Formula; Space group; Case; Theory; Remark; Result; measured
half-Heusler NiScSb; -; -; PBEsol; -; calculated band gap 0.26 eV; band gap 0.38 eV (Arrhenius fit of resistivity)
L10 CoPt; P4/mmm; spins ferromagnetic; PBE; -; net spin moment 1.13 μ_B/atom; CoPt (P4/mmm): net moment 1.2 μB/atom
Y2O3; P-421c; +1.6% (110) biaxial strain; TPSS; -; electron effective mass 0.51 m0; -
Co2Ag2Al3; Cm; -2% uniaxial strain along [001]; EAM (force field); doubtful: it relaxed to a cell whose proportions differ from the given one's by over 8%; volume per atom 15.1 A^3/atom; -
Zr2Ti2Te3Se5; -; sheet; r2SCAN; -; E_vac − EF 5.15 eV; -
NbTa2CN2; Pm; -; LDA; doubtful: it includes the strain energy of another functional's geometry; ΔEf -1.12 eV atom⁻¹; -
GaAlO3; R3c; -2% (11-20) biaxial strain; MACE-MPA-0 (machine-learned potential); -; volume per atom 9.1 A^3/atom; -
AlRh4Zr2Sb; R-3m; +2% (0001) biaxial strain; r2SCAN; -; "electronic DOS in a window of about ±0.2 eV centered on the Fermi energy 0.444 states/eV per atom; strain-induced change in total energy 10.57 meV/atom; average in-plane stress (σxx + σyy)/2 (tensile > 0) 4.986 GPa"; -
InAlO3; R3c; +4.5% biaxial strain in the (0001) plane, other dimensions held; LAK; -; calculated direct gap Eg,dir 2.526 eV; -
Ca2SbTaO6; I4/m; at 2 GPa; PBE; -; electron effective mass 0.58 m0; -
ordered Cd0.6Hg0.2Zn0.2Se; Cm; ordered Cm structure with 67% unlike-atom pairs; PBEsol; -; volume per atom 27.0 A^3/atom; -
NaCl-type BaSe; -; +2.4% biaxial strain in (001), no Poisson relaxation; rev-vdW-DF2; without LO-TO splitting; highest phonon wavenumber at q = 0 (without LO–TO splitting) 112 1/cm; unstrained BaSe (Fm-3m): highest zone-centre phonon 100 cm⁻¹ (infrared reflection TO mode)
CrVS4; P-6m2; +1.5% biaxial strain in the (0001) plane, other dimensions held; r2SCAN+rVV10; doubtful: the run may have ended in a false, metastable or unconverged electronic or spin state; "electronic DOS in a window of about ±0.2 eV centered on the Fermi energy 0.406 states/eV per atom; electron spin polarization in an energy window around EF 37.87 %; largest local spin magnetic moment μ_spin 2.261 μB"; -
Al2CuCo2Ir; P-4m2; -; PBE; -; "electronic DOS in a window of about ±0.4 eV centered on the Fermi energy 0.947 states/eV per atom; electron spin polarization in an energy window around EF -58.36 %; largest local spin magnetic moment μ_spin 1.659 μB"; -
CaH2O2; -; ultrathin sheet; MACE-MPA-0 (machine-learned potential); -; in-plane ⟨Y2D⟩ 37.06 N/m; -
Zr2Pb3O7; I4/mmm; -; PBE; without LO-TO splitting; highest phonon wavenumber at q = 0 (without LO–TO splitting) 668 1/cm; -
GaSbO4; P3121; -; MACE-MPA-0 (machine-learned potential); -; "modulus of rigidity (Hill average) 12.30 GPa; E_VRH 31.65 GPa; single-crystal elastic constant C11 33.35 GPa; single-crystal elastic constant C12 16.54 GPa; single-crystal elastic constant C13 17.11 GPa; single-crystal elastic constant C33 63.16 GPa"; -
Te3O5Se4; Amm2; -; rev-vdW-DF2; -; volume per atom 23.3 A^3/atom; -
SrCuO2; Cmcm; -; PET-OMAD-S (machine-learned potential); -; volume per atom 14.0 A^3/atom; -
InYO3; R32; -; PBE; -; minimum optical phonon frequency ω_min at the Γ point (imaginary modes negative) 127.5 1/cm; -
ordered Cd0.5Zn0.5Se; P3m1; -; PBEsol; -; "cell parameter a 4.128 Å; cell parameter along the c axis 6.838 Å; crystal density 5.523 g/cc; mean NN distance 2.493 Å; minimum distance from Cd to any other atom 2.598 Å"; -
alpha-Mg3Sb2; -; -; PBEsol; -; ΔEf -0.37 eV atom⁻¹; formation enthalpy -68.1 kcal/mol, or -0.591 eV/atom
Al3YO6; R3; -; HSE06; -; calculated band gap 6.81 eV; -
GeBiTe2; P2/m; ordered P2/m structure with 67% unlike-atom pairs; PET-OMAD-S (machine-learned potential); doubtful: it relaxed to a cell whose proportions differ from the given one's by over 8%; energy difference ΔE with respect to the R-3m ordered configuration 33.72 meV/atom; -